Calculated properties

r2SCAN gives monoclinic O5PTa in #9 a volume of 12.7 Å³/atom. In the lab, O5PTa (P21/c) shows a volume of 14.08 Å³/atom (diffraction).
r2SCAN gives BaPd3In in Imma an absorption of a small sphere in water (400 to 700 nm) of 19 μm²/μm³ and an absorption of a small sphere in water (700 to 1350 nm) of 6.8 μm²/μm³.
r2SCAN+U gives monoclinic Br6K2LiNp in #14 a formation energy of -1.94 eV/atom.
r2SCAN+U gives monoclinic Bi2NiO6Sc in #7 an electrons per atom (filled shells, Sc 3d) of 1.2, a band centre from the valence band top (filled shells, Sc 3d) of -3.35 eV, an electrons per atom (filled shells, O 2p) of 5.0 and a band centre from the valence band top (filled shells, O 2p) of -2.87 eV.
r2SCAN predicts that monoclinic F8HfPd2 in #12 has a mean field temperature of 355 K, a Curie Weiss temperature of -331 K, a magnon bandwidth of 95 meV and a fastest magnon speed of 60 km/s.
r2SCAN gives hexagonal CInMn2 in #194 an interband ε2 (3 eV) of 18 and an interband ε2 (5 eV) of 16.
r2SCAN gives trigonal HfNbTa4 in #164 a resistivity times mean free path along worst axis of 6.68 ×10⁻¹⁶ Ω m².
r2SCAN+rVV10 predicts that Fr2HgSe in Fm-3m has a distance to the next valence band of 0.00 eV.
r2SCAN gives Zn2MnPN4 in I-42m a hole mass (in the ab plane) of 0.49 m_e and a hole mass (along c) of 1.1 m_e.
r2SCAN+U predicts that tetragonal Ac2CoO6Tl in #99 has a magnetic moment of 0.00 μB/atom.
HSE06 gives Na2TlPaTe4 in P2/m a computed band gap of 0.94 eV.
r2SCAN predicts that monoclinic CaPtZn11 in #12 has a states at the Fermi level of 0.30 per eV per atom.